{"formula": "rhombohedral tricalcium silicate", "xc": "GW (G0W0@r²SCAN)", "calculated band gap [eV]": 6.21}
{"formula": "Rb₂HgPuCl₆", "sg": "P1̄", "xc": "DFT-HSE06", "calculated band gap [eV]": 1.21}
{"formula": "Ca2OsIO6", "sg": "C2/m", "xc": "DFT-r2SCAN", "calculated band gap [eV]": 0.13}
{"formula": "NiAs₂O₆", "sg": "P3̄1m", "xc": "DFT-HSE06", "calculated band gap [eV]": 4.64}
{"formula": "YbNi2H6", "sg": "P6/mmm", "xc": "DFT-HSE06", "calculated band gap [eV]": 0.00}
{"formula": "Y3InTe2", "sg": "Immm", "xc": "DFT-HSE06", "calculated band gap [eV]": 0.00}
{"formula": "rhombohedral BiFeO3", "sg": "R3c", "xc": "GW (G0W0@r²SCAN)", "calculated band gap [eV]": 2.86}
{"formula": "sibirskite (CaBO₂(OH))", "xc": "DFT-HSE06", "calculated band gap [eV]": 6.85}
{"formula": "CuTaVS4", "sg": "Imma", "xc": "DFT-HSE06", "calculated band gap [eV]": 0.00}
{"formula": "SnMoF₆", "sg": "C2/m", "xc": "DFT-HSE06", "calculated band gap [eV]": 1.99}
{"formula": "calcium stannate (CaSnO₃)", "sg": "R3̄", "xc": "DFT-HSE06", "calculated band gap [eV]": 4.80, "measured": "band gap 4.4 eV (powder, optical absorption)"}
{"formula": "LaAgSi", "sg": "Immm", "xc": "DFT-HSE06", "calculated band gap [eV]": 0.00}